First-principles data

compound & space group & case & theory & remark & result & experiment \\
\hline
InLiO$_2$ & P6$_3$/mmc, no. 194 & - & r2SCAN & doubtful & directionally averaged hole effective mass (harmonic mean) 1.826 m0 & - \\
Pb$_3$Zn$_3$S$_2$Se$_4$ & Cm, no. 8 & - & r²SCANh & - & calculated bandgap energy 1.66 eV & - \\
CrRh$_2$ & Pnma, no. 62 & - & PBEsol & without LO-TO splitting & highest-frequency Γ mode without LO–TO splitting 282 cm-1 & - \\
Ge$_2$TeS$_3$ & C2, no. 5 & +0.5% uniaxial strain parallel to [010] & PBEsol & - & calculated lowest direct band-gap energy E$_{dir}$ 1.514 eV & - \\
Ni2CuIn2 & P-3m1 & - & optB88-vdW & doubtful: it includes the strain energy of another functional's geometry & formation energy from the elements -0.04 eV/atom & - \\
C$_{16}$H$_4$Cl$_4$N$_4$ & P$\bar{1}$, no. 2 & at 1.5 GPa & HSE06+D3 & - & calculated lowest direct band-gap energy E$_{dir}$ 2.343 eV & - \\
CuO & P42/mmc & - & SG4 & - & volume 10.7 A^3/atom & CuO (C2/c): volume 10.13 Å³/atom (diffraction) \\
IrCoAl$_2$ & P4/mmm, no. 123 & - & TASK & - & total magnetic moment per atom 0.10 μB per atom & - \\